Computed values

Within r2SCAN+U, spinel cobalt rhodite is found to have a highest lattice vibrational frequency of 624 1/cm, a phonon band centre of 386 1/cm, a Debye temperature θD from the average phonon frequency of 740 K, a largest phonon band gap of 54 1/cm, a ZPE of 71.7 meV/atom and a specific isochoric heat capacity cv at T = 298 K of 0.392 J g⁻¹ K⁻¹.
Within r²SCAN, yttrium oxytungstate (P4₂/mnm, #136) is found to have a highest lattice vibrational frequency of 842 1/cm, a phonon band centre of 346 1/cm, a Debye temperature θD from the average phonon frequency of 664 K, a largest phonon band gap of 70 1/cm, a ZPE of 64.4 meV/atom and a specific isochoric heat capacity cv at T = 298 K of 0.380 J g⁻¹ K⁻¹.
Ruddlesden-Popper Ba₂ZrO₄ was studied in r²SCAN, where its highest lattice vibrational frequency equals 777 1/cm, its maximum ωLO(Γ) equals 643 1/cm, its phonon band centre equals 252 1/cm, its Debye temperature θD from the average phonon frequency equals 483 K, its largest phonon band gap equals 32 1/cm and its ZPE equals 46.8 meV/atom.
Mg₃In₂Se₆ (R3, #146) was studied in r2SCAN+rVV10, where its highest lattice vibrational frequency equals 348 1/cm, its maximum ωLO(Γ) equals 341 1/cm, its phonon band centre equals 166 1/cm, its Debye temperature θD from the average phonon frequency equals 318 K, its largest phonon band gap equals 32 1/cm and its ZPE equals 30.8 meV/atom.
perovskite-type LaRh₃B was studied in r²SCAN, where its highest lattice vibrational frequency equals 583 1/cm, its phonon band centre equals 205 1/cm, its Debye temperature θD from the average phonon frequency equals 393 K, its largest phonon band gap equals 216 1/cm, its ZPE equals 38.1 meV/atom and its specific isochoric heat capacity cv at T = 298 K equals 0.244 J g⁻¹ K⁻¹.
Within r²SCAN, CaCu3Rh4O12 (Im-3) (remark: has imaginary modes; may be too low, without LO-TO splitting) is found to have a highest lattice vibrational frequency of 680 1/cm.
Ba₂GeSb₄S₁₀ (P4₂/mbc, #135) was studied in r2SCAN+rVV10, where its highest lattice vibrational frequency equals 402 1/cm, its phonon band centre equals 176 1/cm, its Debye temperature θD from the average phonon frequency equals 337 K, its largest phonon band gap equals 53 1/cm, its ZPE equals 32.7 meV/atom and its specific isochoric heat capacity cv at T = 298 K equals 0.340 J g⁻¹ K⁻¹.
Ca2RuO4 (Pbca) was studied in r²SCAN, where its highest lattice vibrational frequency equals 701 1/cm, its maximum ωLO(Γ) equals 701 1/cm, its phonon band centre equals 332 1/cm, its Debye temperature θD from the average phonon frequency equals 637 K, its largest phonon band gap equals 8 1/cm and its ZPE equals 61.8 meV/atom. When Ca2RuO4 (Pbca) is measured, the Debye temperature is 400 K (orthorhombic S-Pbca layered perovskite, single crystal, calorimetric, relaxation calorimetry).
Within r²SCAN, SmCrS₃ (Pnma, #62) is found to have a highest lattice vibrational frequency of 386 1/cm, a maximum ωLO(Γ) of 385 1/cm, a phonon band centre of 220 1/cm, a Debye temperature θD from the average phonon frequency of 422 K, a largest phonon band gap of 0 1/cm and a ZPE of 40.9 meV/atom.
Zr₅Al₃N (P6₃/mcm, #193) was studied in r²SCAN, where its highest lattice vibrational frequency equals 570 1/cm, its phonon band centre equals 222 1/cm, its Debye temperature θD from the average phonon frequency equals 426 K, its largest phonon band gap equals 26 1/cm, its ZPE equals 41.3 meV/atom and its specific isochoric heat capacity cv at T = 298 K equals 0.365 J g⁻¹ K⁻¹.
2H-silver ferrite was studied in r2SCAN+U, where its highest lattice vibrational frequency equals 665 1/cm, its phonon band centre equals 306 1/cm, its Debye temperature θD from the average phonon frequency equals 587 K, its largest phonon band gap equals 0 1/cm, its ZPE equals 56.9 meV/atom and its specific isochoric heat capacity cv at T = 298 K equals 0.413 J g⁻¹ K⁻¹.
Within r2SCAN+rVV10, hafnium nitride bromide (Pmmn, #59) is found to have a highest lattice vibrational frequency of 798 1/cm, a maximum ωLO(Γ) of 703 1/cm, a phonon band centre of 278 1/cm, a Debye temperature θD from the average phonon frequency of 534 K, a largest phonon band gap of 146 1/cm and a ZPE of 51.8 meV/atom.
bismuth bromide (C2/m, #12) was studied in r2SCAN+rVV10, where its highest lattice vibrational frequency equals 188 1/cm, its maximum ωLO(Γ) equals 186 1/cm, its phonon band centre equals 89 1/cm, its Debye temperature θD from the average phonon frequency equals 172 K, its largest phonon band gap equals 0 1/cm and its ZPE equals 16.6 meV/atom.
Within r2SCAN+rVV10, C₁₂H₁₀Cl₂HgN₂O₄ (P1̄, #2) is found to have a highest lattice vibrational frequency of 3193 1/cm, a phonon band centre of 1002 1/cm, a Debye temperature θD from the average phonon frequency of 1921 K, a largest phonon band gap of 1018 1/cm, a ZPE of 186.3 meV/atom and a specific isochoric heat capacity cv at T = 298 K of 0.634 J g⁻¹ K⁻¹.
Within r²SCAN, AgMnSnSe₄ (Imma, #74) is found to have a highest lattice vibrational frequency of 233 1/cm, a phonon band centre of 130 1/cm, a Debye temperature θD from the average phonon frequency of 250 K, a largest phonon band gap of 0 1/cm, a ZPE of 24.2 meV/atom and a specific isochoric heat capacity cv at T = 298 K of 0.281 J g⁻¹ K⁻¹.
Within r2SCAN+rVV10, hydrogen sulfide (Pbcm, #57) is found to have a highest lattice vibrational frequency of 2575 1/cm, a maximum ωLO(Γ) of 2572 1/cm, a phonon band centre of 844 1/cm, a Debye temperature θD from the average phonon frequency of 1619 K, a largest phonon band gap of 1278 1/cm and a ZPE of 157.0 meV/atom. As measured, H2S (phase not stated) has a Debye temperature of 130 K (calorimetric, from low-temperature heat capacity).
Within r2SCAN+rVV10, chalcopyrite copper gallium telluride is found to have a highest lattice vibrational frequency of 220 1/cm, a maximum ωLO(Γ) of 219 1/cm, a phonon band centre of 134 1/cm, a Debye temperature θD from the average phonon frequency of 257 K, a largest phonon band gap of 15 1/cm and a ZPE of 24.9 meV/atom. Experimentally, it has a Debye temperature of 183 K (chalcopyrite).
NaCo(SO4)F·2H2O (P21/m) was studied in r2SCAN+U, where its highest lattice vibrational frequency equals 3639 1/cm, its maximum ωLO(Γ) equals 3639 1/cm, its phonon band centre equals 787 1/cm, its Debye temperature θD from the average phonon frequency equals 1509 K, its largest phonon band gap equals 1725 1/cm and its ZPE equals 146.3 meV/atom.
As2Te2S (P-1) was studied in r2SCAN+rVV10, where its highest lattice vibrational frequency equals 370 1/cm, its maximum ωLO(Γ) equals 370 1/cm, its phonon band centre equals 142 1/cm, its Debye temperature θD from the average phonon frequency equals 272 K, its largest phonon band gap equals 79 1/cm and its ZPE equals 26.4 meV/atom.
Within r2SCAN+U, CaBi2FeO6 (R3) (remark: may be too low, without LO-TO splitting) is found to have a highest lattice vibrational frequency of 566 1/cm.
BaCaPb (Pnma) was studied in r²SCAN, where its highest lattice vibrational frequency equals 173 1/cm, its phonon band centre equals 91 1/cm, its Debye temperature θD from the average phonon frequency equals 174 K, its largest phonon band gap equals 41 1/cm, its ZPE equals 16.9 meV/atom and its specific isochoric heat capacity cv at T = 298 K equals 0.191 J g⁻¹ K⁻¹.
Within r2SCAN+rVV10, HgCd2SeS2 (Cmc21) is found to have a highest lattice vibrational frequency of 290 1/cm, a phonon band centre of 149 1/cm, a Debye temperature θD from the average phonon frequency of 287 K, a largest phonon band gap of 46 1/cm, a ZPE of 27.8 meV/atom and a specific isochoric heat capacity cv at T = 298 K of 0.248 J g⁻¹ K⁻¹.
Within r²SCAN, KSmP₂S₆ (P2₁, #4) is found to have a highest lattice vibrational frequency of 674 1/cm, a maximum ωLO(Γ) of 674 1/cm, a phonon band centre of 248 1/cm, a Debye temperature θD from the average phonon frequency of 475 K, a largest phonon band gap of 85 1/cm and a ZPE of 46.0 meV/atom.
PtSnO4 (I41md) was studied in r²SCAN, where its highest lattice vibrational frequency equals 788 1/cm, its phonon band centre equals 399 1/cm, its Debye temperature θD from the average phonon frequency equals 766 K, its largest phonon band gap equals 210 1/cm, its ZPE equals 74.2 meV/atom and its specific isochoric heat capacity cv at T = 298 K equals 0.286 J g⁻¹ K⁻¹.